Calculated properties

## Cu3PSe4 (copper selenophosphate) (space group I-42m)
DFT (r2SCAN) results
computed electronic band gap: 0.28 eV
expt.: Cu3PSe4 (Pmn21): optical gap 1.4 eV (at room temperature, by diffuse reflectance, on a powder)

## (321) Zn3PdSc4 surface (space group Im-3m)
DFT (r2SCAN) results
surface energy: 1.52 J/m2